Simulation summary

ordered Sr0.5Ca0.5Te (#123)
functional: PBEsol+D3
atomic volume: 33.1 Å3/atom

hexagonal LaCl3 (P63/m), -2.4% biaxial strain in the (0001) plane, other dimensions held
functional: PBEsol
mean distance to the closest neighbouring atom: 2.879 angstrom
smallest first-neighbour distance of chlorine: 2.879 angstrom
longest Cl bond length in the first coordination shell: 2.903 angstrom

Ga5AlN6 (P31m), +1% uniaxial strain along [11-20]
functional: GFN1-xTB (tight binding)
strain energy: 0.587 meV per atom
stress along the uniaxial loading direction (positive for tension): 1.467 GPa

ordered Cs1.5K0.5AgSb (#6), +3% biaxial strain parallel to (001)
functional: HSE06@PBE
theoretical E_g^dir: 1.574 eV

Li4NbCu3O8 (C2/m), +4.5% biaxial strain in the (001) plane
functional: PBEsol
longest O bond length in the first coordination shell: 2.238 angstrom
ε_zz (z normal to the (001) plane): -2.534 %

TiTaGe2 (Pmm2), +1.2% biaxial strain in the (001) plane
functional: r2SCAN
electronic DOS in a window of about ±0.2 eV centered on the Fermi energy: 0.410 states/eV per atom
Fermi velocity averaged over the Fermi surface: 6.697 10⁵ m/s

rock-salt AgBr (Fm-3m)
functional: PW91
atomic volume: 24.7 Å3/atom
expt.: volume = 24.04 Å³/atom (diffraction)

TiSi2O6 (C2)
functional: PBEsol
atomic volume: 14.7 Å3/atom

CaMn2Sb2 (#164), -1.6% biaxial strain parallel to (0001)
functional: BLYP
magnetic moment: 0.00 μB/atom

GeSi5C2 (R3m)
functional: PBE
electronic DOS in a window of about ±0.2 eV centered on the Fermi energy: 0.247 states/eV per atom

ordered Sn0.5Ge0.5S0.5Te0.5 (#160), -2.4% biaxial strain parallel to (0001)
functional: PBEsol
strain energy: 8.719 meV per atom
average in-plane stress (tensile positive): -2.289 GPa

ordered Mg0.5Zn0.5O (#123), -1.5% biaxial strain parallel to (100)
functional: PET-OMat-S (machine-learned potential)
strain energy: 4.631 meV per atom
average in-plane stress (tensile positive): -5.058 GPa

RuCo3N (#5)
functional: HSE06
highest spin magnetic moment among all atomic sites: 2.084 Bohr magnetons

ordered SrHf0.5Ti0.5O3 (#87)
functional: SevenNet-0 (machine-learned potential)
remark: without LO-TO splitting
highest phonon wavenumber at q = 0 (without LO–TO splitting): 793 cm^-1

ordered Cu2S0.5Se0.5 (#38)
functional: PW91
hole effective mass (harmonic mean over directions): 0.316 m0

CuPt-ordered GaAs0.5Sb0.5 (#160), lattice parameters set to Al2AsSb values
functional: PBEsol
mean distance to the closest neighbouring atom: 2.517 angstrom
mean bond length between the Ga site and its 4 nearest neighbours: 2.569 angstrom

Li16Nb2N8O (R-3), +1.6% biaxial strain in the (0001) plane
functional: PET-OMat-S (machine-learned potential)
strain energy: 2.295 meV per atom
average in-plane stress (tensile positive): 2.308 GPa

MnPBr (#29), ferromagnetic (001) planes stacked antiferromagnetically
functional: HSEsol
magnetic moment: 0.00 μB/atom

orthorhombic germanium monosulfide
functional: r2SCAN
remark: doubtful: it includes the strain energy of another functional's geometry
enthalpy of formation: -0.27 eV/atom
expt.: formation enthalpy = -69 kJ/mol (orthorhombic)

β-SnSe (Cmcm), +0.8% biaxial strain in the (010) plane
functional: rev-vdW-DF2
remark: without LO-TO splitting
highest phonon wavenumber at q = 0 (without LO–TO splitting): 162 cm^-1

ordered Ta0.5Nb0.5C (#187), P = 20 GPa
functional: PBE
volume change: -6.848 %

ScAlO3 (scandium aluminate) (#148)
functional: r2SCAN
average electron effective mass: 2.71 m0

Ca4Al6O13 (tetracalcium trialuminate) (#217), -1% biaxial strain parallel to (001)
functional: rigid-ion Morse (force field)
atomic volume: 14.5 Å3/atom
expt.: unstrained Ca4Al6O13 (I-43m): volume = 15.12 Å³/atom (diffraction)

Mg3CTe (#221), -1.6% biaxial strain parallel to (001)
functional: PBEsol
atomic volume: 17.4 Å3/atom

Y2CdSe4 (#156), ordered P3m1 structure with 25% unlike-atom pairs
functional: PBE
remark: doubtful: it includes the strain energy of another functional's geometry
relative energy vs. P-6m2 ordering: 77.84 meV per atom

zinc-blende scandium nitride
functional: MACE-MPA-0 (machine-learned potential)
bulk modulus K: 142 GPa
expt.: ScN (Fm-3m): bulk modulus = 221 GPa (powder, synchrotron XRD in a diamond anvil cell to 53.9 GPa)

RbSnBr3 (rubidium tin bromide) (#221)
functional: PBEsol
atomic volume: 38.1 Å3/atom

PbMnI4 (R-3m), on the lattice of PbCdI4
functional: HSE06
magnetic moment: 0.83 μB/atom

TaVSe5 (#107), P = 1 GPa
functional: PBEsol
atomic volume: 35.4 Å3/atom

GePbCSn (#156)
functional: rev-vdW-DF2
atomic volume: 23.1 Å3/atom

ordered ZnS0.5Se0.5 (#115)
functional: r2SCAN
remark: doubtful: it includes the strain energy of another functional's geometry
structural energy difference relative to the P63mc form: -4.42 meV per atom

Ge2Si (I4/mmm)
functional: PBEsol
electronic DOS in a window of about ±0.2 eV centered on the Fermi energy: 0.457 states/eV per atom
Fermi velocity averaged over the Fermi surface: 12.24 10⁵ m/s